DFT-PBE gives CsCuTe<sub>4</sub> [Cmcm] a ρ<sub>calc</sub> of 5.43 g/cm^3, a formation energy with respect to competing phases of 67 meV/atom, an atomization energy per atom of 2.61 eV atom⁻¹ and a Fermi-level density of states of 0.56 per eV per atom.

DFT (r2SCAN) gives the neutral Cu vacancy in Cu<sub>2</sub>O<sub>2</sub>Pb [C2/c] (Cu-rich regime) a formation energy E<sub>f</sub> of 0.9 eV.

r2SCAN+rVV10 gives Na<sub>3</sub>S<sub>4</sub>YZn [R3m] a ρ<sub>calc</sub> of 3.08 g/cm^3, a formation energy with respect to competing phases of 89 meV/atom and an atomization energy per atom of 3.94 eV atom⁻¹.

DFT (r2SCAN) predicts that Li<sub>2</sub>O<sub>3</sub>Pb [Immm] has an E<sub>form</sub> of -1.6 eV atom⁻¹.

DFT (r2SCAN) gives VRu2Rh [Cmcm] (no spin) a bulk modulus B<sub>0</sub> of 283 GPa.

HSEsol gives Br<sub>3</sub>Cu<sub>2</sub>Rb [Cmcm] an atomic volume of 28 Å^3/atom.

DFT-PBE predicts that O<sub>2</sub>Sm<sub>2</sub>Te [I4/mmm] has an atomic volume of 21 Å^3/atom. Experimentally, O2Sm2Te (I4/mmm) has a volume of 20.23 Å³/atom (diffraction).

r2SCAN+U gives CuMn<sub>2</sub>O<sub>6</sub>Sr [Cmmm] an E<sub>form</sub> of -1.9 eV atom⁻¹.